Simulation summary

trigonal FeCrSb₂ in P-3m1 by optB88-vdW => magnetic moment 0.63 μB/atom
Li2TiMn3O8 in Cmc21 by r2SCAN => magnetic moment 0.00 μB/atom
trigonal BaMn₂SbBi in P3m1, lattice parameters set to CaMn₂SbBi values by LDA => magnetic moment 0.00 μB/atom
rhombohedral Ni₃SO₆ in R3, FM state by HSE06 => magnetic moment 0.60 μB/atom
orthorhombic MnVZrSc in Pmmm by PBEsol (remark: not the ground state) => magnetic moment 1.02 μB/atom
SrAuMnAs2 in I-4m2 by PBEsol => magnetic moment 0.80 μB/atom
Cu2Co2AsSb in P4mm, +1.5% uniaxial strain along [110] by LDA => magnetic moment 0.07 μB/atom
hexagonal VBiS₄ in P-6m2, AFM, alternating (0001) planes by PBE+D3(BJ) => magnetic moment 0.00 μB/atom
orthorhombic CoFeB in Fmmm by PBE => magnetic moment 1.01 μB/atom
cubic RuTl₃F₆ in Fm-3m by PBEsol => magnetic moment 0.10 μB/atom
Co in Fm-3m, spins ferromagnetic by LDA => magnetic moment 1.60 μB/atom [lab value: Co (Fm-3m): net moment = 1.75 μB/atom (extrapolated to 0 K, by extrapolation from cubic alloys)]
tetragonal NbRuSr₂O₆ in I4/m by PBE => magnetic moment 0.10 μB/atom
monoclinic Cu₃NbLi₄O₈ in C2/m by PBEsol => magnetic moment 0.19 μB/atom
Ru5Co in P-6m2, on the lattice of Ru5Ir by TPSS => magnetic moment 0.22 μB/atom
cubic Mn₃P₄O₆F₆ in I-43m by PBE+U => magnetic moment 0.26 μB/atom
rhombohedral CrAgSe₂ in R3m, (0001) biaxial strain, ε = +0.5% by PBE => magnetic moment 0.75 μB/atom [lab value: unstrained CrAgSe2 (hexagonal delafossite-type, polar R3m): saturation moment per atom = 0.7 μB (single crystal, in a saturating field, pulsed-field magnetization)]